DFT results

## Ge2IN (Pmn21, #31)
GW (G0W0@PBE) results
calculated band gap: 1.17 eV

## strontium titanium tin oxide (SrTi2SnO6) (P4/mmm, #123)
DFT (LDA) results
calculated band gap: 1.45 eV

## oP10-B4Fe, biaxially strained by +3% in the (010) plane, cell otherwise fixed
DFT-PBEsol results
calculated band gap: 0.00 eV
experimental value: unstrained B4Fe (Pnnm): band gap 0 eV (a metal, no gap)

## SnPbSSe (R3m)
PBE0@PBE results
remark: doubtful: the gap is so narrow that the bands may be crossed or inverted
calculated band gap: 0.04 eV

## Fe2Co2PdPtMnNi (R3m)
DFT-PBE results
calculated band gap: 0.00 eV

## AsGePZn (I212121, #24), -2% uniaxial deformation along [010]
HSE06@PBE results
calculated band gap: 1.26 eV

## O4SeZn, 2D slab
DFT-PBE results
calculated band gap: 1.74 eV

## rutile F2Ni (P42/mnm, #136), +0.8% uniaxial deformation along [110]
PBEsol+U results
calculated band gap: 4.49 eV
experimental value: unstrained F2Ni (P42/mnm): band gap 9.0 eV

## Ca2Cl2CuO2 (I4/mmm, #139), applied [110]–[001] shear of +1.2%
PBE+D3(BJ) results
calculated band gap: 0.00 eV
experimental value: unstrained Ca2Cl2CuO2 (I4/mmm): optical gap 2.04 eV (charge-transfer peak in steady-state reflectivity at room temperature)

## CGePbS (P3m1, #156), biaxially strained by -1.5% in the (0001) plane, cell otherwise fixed
PBEsol+D3(BJ) results
calculated band gap: 0.00 eV

## SeSnTeZn (P4/mmm, #123)
DFT (LDA) results
calculated band gap: 0.00 eV

## HgZnS2 (R3m)
HSE06@PBE results
calculated band gap: 1.28 eV